Formula	Symmetry	Case	Theory	Remark	Result	experiment
ordered GeS1.25Te0.75	Pm	-	optB88-vdW	-	density of states within about 0.4 eV of the Fermi level 0.347 states/eV per atom	-
ReTiS2Se2	Pm	under biaxial strain of -2% in the (001) plane	DFT (LDA)	-	density of states within about 0.4 eV of the Fermi level 0.450 states/eV per atom	-
Al4Cu15	P4/mmm	biaxially strained by -3% in the (001) plane, cell otherwise fixed	DFT-r2SCAN	-	density of states within about 0.4 eV of the Fermi level 0.287 states/eV per atom; energy relative to the unstrained cell 23.93 meV/atom; mean in-plane stress, positive in tension -11.22 GPa	-
Ni4Pt3	Cm	ferromagnetic order	LDA (VWN)	-	density of states within about 0.4 eV of the Fermi level 1.573 states/eV per atom; spin polarisation near the Fermi level -43.08 %; largest spin moment on one atom 0.766 μB	-
Al9CuAgIr	P4mm	under biaxial strain of +2.25% in the (001) plane	rSCAN	-	density of states within about 0.4 eV of the Fermi level 0.329 states/eV per atom	-
NbSiC2	P3m1	-0.75% uniaxial strain parallel to [1-100]	DFT-PBE	-	density of states within about 0.4 eV of the Fermi level 0.414 states/eV per atom	-
Sn4Ge7Si	P3m1	under biaxial strain of -1.6% in the (0001) plane	DFT (LDA)	-	density of states within about 0.4 eV of the Fermi level 0.155 states/eV per atom; mean in-plane stress, positive in tension -2.262 GPa	-
Al12AgNiRh2	I4/mmm	8 GPa	DFT (LDA)	-	density of states within about 0.4 eV of the Fermi level 0.333 states/eV per atom	-
pyrite-type platinum diantimonide	-	-	DFT-PBEsol	-	density of states within about 0.4 eV of the Fermi level 0.176 states/eV per atom; shear modulus (Hill average) 61.69 GPa; Young's modulus (Hill average) 158.3 GPa; elastic constant C11 235.6 GPa; elastic constant C12 64.32 GPa; elastic constant C44 49.41 GPa	C11 260 GPa (pyrite, single crystal, 298 K, ultrasonic pulse-echo), C12 68 GPa (pyrite, single crystal, 298 K, ultrasonic pulse-echo), C44 59 GPa (pyrite, single crystal, 298 K, ultrasonic pulse-echo)
Al3Pt5	Pbam	biaxially strained by +2.4% in the (001) plane, cell otherwise fixed	DFT-PBEsol	-	density of states within about 0.4 eV of the Fermi level 0.281 states/eV per atom; energy relative to the unstrained cell 22.65 meV/atom; mean in-plane stress, positive in tension 9.896 GPa	-
W3NbS7Se	Pm	-1% uniaxial strain parallel to [100]	DFT-PBEsol	-	density of states within about 0.4 eV of the Fermi level 0.233 states/eV per atom	-
ordered W0.5Mo0.5Te2	Pmn2_1	under biaxial strain of -0.5% in the (001) plane	optB88-vdW	-	density of states within about 0.4 eV of the Fermi level 0.315 states/eV per atom	-
ordered Hf0.25Ti0.75Si2	C222	biaxially strained by +2% in the (001) plane, cell otherwise fixed	DFT (LDA)	-	density of states within about 0.4 eV of the Fermi level 0.360 states/eV per atom; energy relative to the unstrained cell 13.04 meV/atom; mean in-plane stress, positive in tension 7.443 GPa	-
Ga4Ti5	P6_3/mcm	+2% uniaxial strain parallel to [0001]	LDA (VWN)	-	density of states within about 0.4 eV of the Fermi level 1.114 states/eV per atom	-
MgCa	Pm-3m	-	PBE+D3(BJ)	-	density of states within about 0.4 eV of the Fermi level 0.783 states/eV per atom; energy relative to the R-3m order -163.8 meV/atom	-
In6SbBi5	Pmm2	-	WC	doubtful	density of states within about 0.4 eV of the Fermi level 0.295 states/eV per atom	-
W3O8	Cmmm	under biaxial strain of -0.75% in the (001) plane	DFT-PBE	-	density of states within about 0.4 eV of the Fermi level 0.315 states/eV per atom; energy relative to the unstrained cell 3.091 meV/atom; mean in-plane stress, positive in tension -5.469 GPa	-
Ga8Ca3	Immm	-	DFT-PBEsol	-	density of states within about 0.4 eV of the Fermi level 0.351 states/eV per atom	-
TaTiNb2O8	Cm	using the Nb2TiVO8 cell parameters	DFT (LDA)	-	density of states within about 0.4 eV of the Fermi level 0.265 states/eV per atom	-
NaYIr5Ag5	Cmm2	at 6 GPa	DFT-PBE	-	density of states within about 0.4 eV of the Fermi level 0.619 states/eV per atom	-
L10 FePd	-	ferromagnetic (001) planes stacked antiferromagnetically	DFT-PBEsol	-	density of states within about 0.4 eV of the Fermi level 1.025 states/eV per atom; largest spin moment on one atom 2.905 μB; energy relative to the ferromagnetic start 72.95 meV per Fe atom	FePd (P4/mmm): ordered moment 3.01 μB (for Fe, extrapolated from room temperature to 0 K, by neutron diffraction)
vanadium(IV) sulfide	Pa-3	-	DFT-PBEsol	-	density of states within about 0.4 eV of the Fermi level 0.906 states/eV per atom; spin polarisation near the Fermi level 54.02 %; largest spin moment on one atom 1.301 μB; energy relative to the P42/mnm structure 158.9 meV/atom	-
Ti4FeMnO8	F-43m	under biaxial strain of -2% in the (001) plane	DFT-PBEsol	-	density of states within about 0.4 eV of the Fermi level 0.611 states/eV per atom; spin polarisation near the Fermi level -38.80 %; largest spin moment on one atom 4.156 μB; energy relative to the unstrained cell 4.352 meV/atom; mean in-plane stress, positive in tension -3.161 GPa	-
Co5Rh2Ru2Ta3	Pmm2	under biaxial strain of +1.5% in the (001) plane	r²SCAN+rVV10	-	density of states within about 0.4 eV of the Fermi level 0.882 states/eV per atom	-